Computed values

* tetragonal Al$_3$Ru$_2$ in I4/mmm: DFT (LDA) volume 13 Å³ per atom
* hexagonal ordered W$_{0.5}$Mo$_{0.5}$Te$_2$ in P$\bar{6}$m2, -1.5% isotropic strain within the (0001) plane: DFT (LDA) volume 24 Å³ per atom
* rhombohedral V$_3$Sb$_2$ in R$\bar{3}$m, -1% isotropic strain within the (0001) plane: MACE-MPA-0 (machine-learned potential) volume 18 Å³ per atom
* monoclinic NbInO$_4$ in P2$_1$/c: PET-OMat-S (machine-learned potential) volume 12 Å³ per atom [experiment: NbInO4 (P2/c): volume = 11.96 Å³/atom (diffraction)]
* monoclinic ordered Sn$_{0.5}$Ge$_{0.5}$Se$_{0.75}$Te$_{0.25}$ in Pm, +1.6% axial strain in the [010] direction: rev-vdW-DF2 volume 27 Å³ per atom
* orthorhombic WTa$_3$Si$_8$ in Immm: MACE-MPA-0 (machine-learned potential) volume 14 Å³ per atom
* orthorhombic PdCoFe$_6$ in Amm2: EAM (force field) volume 12 Å³ per atom
* trigonal NbTaC in P3m1: DFT (LDA) volume 13 Å³ per atom
* hexagonal Al$_5$Cr in P6$_3$22, +1.5% isotropic strain within the (0001) plane: MACE-MPA-0 (machine-learned potential) volume 15 Å³ per atom
* tetragonal Co$_3$Ir$_3$MoTi in P$\bar{4}$m2, +2% isotropic strain within the (001) plane: DFT-PBE volume 13 Å³ per atom
* hexagonal Ni$_3$Ir$_3$GeSi$_2$ in P$\bar{6}$, -0.75% isotropic strain within the (0001) plane: DFT-PBE volume 13 Å³ per atom
* SD-Li$_2$PNO$_2$: DFT-PBEsol volume 10 Å³ per atom
* D03 NiFe$_3$, external pressure of 12 GPa: CHGNet 0.3.0 (machine-learned potential) volume 10 Å³ per atom
* trigonal Ca$_6$O$_4$SeS in P$\bar{3}$m1: DFT-PBEsol volume 17 Å³ per atom
* GaBNAs in P-6m2, at 0.5 GPa: PBE+D3(BJ) volume 17 Å³ per atom
* ThCr2Si2-type Pd$_2$LaAs$_2$, +3% isotropic strain within the (001) plane: PET-MAD-S 1.6 (machine-learned potential) volume 20 Å³ per atom